{"formula": "tetragonal DyVO₄", "sg": "I4₁/amd", "xc": "r2SCAN meta-GGA", "mean atomic volume [Å^3/atom]": 13.2, "observed": "volume = 13.42 Å³/atom (diffraction)"}
{"formula": "melilite-type Ba₂ZnGe₂O₇", "xc": "r2SCAN meta-GGA", "mean atomic volume [Å^3/atom]": 16.2}
{"formula": "monoclinic Ta₆AsSe", "sg": "P2₁/m", "xc": "r2SCAN meta-GGA", "mean atomic volume [Å^3/atom]": 18.2}
{"formula": "LaRu2Ge2", "sg": "I4/mmm", "xc": "r2SCAN meta-GGA", "mean atomic volume [Å^3/atom]": 18.8}
{"formula": "tetragonal YAgTe₂", "sg": "P4̄2₁m", "xc": "r2SCAN meta-GGA", "mean atomic volume [Å^3/atom]": 29.9}
{"formula": "orthorhombic WOSe₂", "sg": "Cmme", "xc": "r²SCAN+rVV10", "mean atomic volume [Å^3/atom]": 22.6}
{"formula": "orthorhombic TaSBr", "sg": "Imm2", "xc": "GGA-PBEsol", "mean atomic volume [Å^3/atom]": 21.6}
{"formula": "orthorhombic SrSnS₃", "sg": "Pnma", "xc": "r²SCAN+rVV10", "mean atomic volume [Å^3/atom]": 22.6}
{"formula": "Ti3P-type Ta₃Si", "xc": "r2SCAN meta-GGA", "mean atomic volume [Å^3/atom]": 16.8}
{"formula": "orthorhombic CaThSi₃", "sg": "Cmmm", "xc": "r²SCAN+rVV10", "mean atomic volume [Å^3/atom]": 23.1}
{"formula": "CsInS3", "sg": "P21/c", "xc": "r²SCAN+rVV10", "mean atomic volume [Å^3/atom]": 30.9}
{"formula": "triclinic K₂H₂TeO₅", "sg": "P1̄", "xc": "r2SCAN meta-GGA", "mean atomic volume [Å^3/atom]": 14.0}
{"formula": "TaNbC2", "sg": "P4/mmm", "xc": "r2SCAN meta-GGA", "mean atomic volume [Å^3/atom]": 11.2}
{"formula": "rhombohedral KAc₄As₂Te₃", "sg": "R3̄m", "xc": "r2SCAN meta-GGA", "mean atomic volume [Å^3/atom]": 37.2}
{"formula": "orthorhombic MgTeO₄", "sg": "Cmmm", "xc": "r²SCAN+rVV10", "mean atomic volume [Å^3/atom]": 11.0}
{"formula": "rhombohedral Ba₂CuO₂Br", "sg": "R3̄m", "xc": "r²SCAN+rVV10", "mean atomic volume [Å^3/atom]": 25.7, "observed": "volume = 25.94 Å³/atom (diffraction)"}
{"formula": "hexagonal SrCuSi", "sg": "P6₃/mmc", "xc": "GGA-PBEsol", "mean atomic volume [Å^3/atom]": 22.0}
{"formula": "orthorhombic Nb₂HSe₄", "sg": "Pmma", "xc": "r2SCAN meta-GGA", "mean atomic volume [Å^3/atom]": 20.3}
{"formula": "orthorhombic Tl₂BeCl₄", "sg": "Pnma", "xc": "r2SCAN meta-GGA", "mean atomic volume [Å^3/atom]": 26.6}
{"formula": "triclinic UTaO₅F", "sg": "P1̄", "xc": "r2SCAN meta-GGA", "mean atomic volume [Å^3/atom]": 15.1}
{"formula": "rhombohedral CsAgSc₂S₄", "sg": "R3m", "xc": "r2SCAN meta-GGA", "mean atomic volume [Å^3/atom]": 23.4}
{"formula": "cubic YNi", "sg": "Pm3̄m", "xc": "GGA-PBE", "mean atomic volume [Å^3/atom]": 19.4, "observed": "YNi (Pnma): volume = 20.34 Å³/atom (diffraction)"}
{"formula": "monoclinic NiTi₂S₄", "sg": "C2/m", "xc": "r²SCAN+rVV10", "mean atomic volume [Å^3/atom]": 16.0}
{"formula": "tetragonal TiRh₂Cu", "sg": "P4/mmm", "xc": "r2SCAN meta-GGA", "mean atomic volume [Å^3/atom]": 13.4}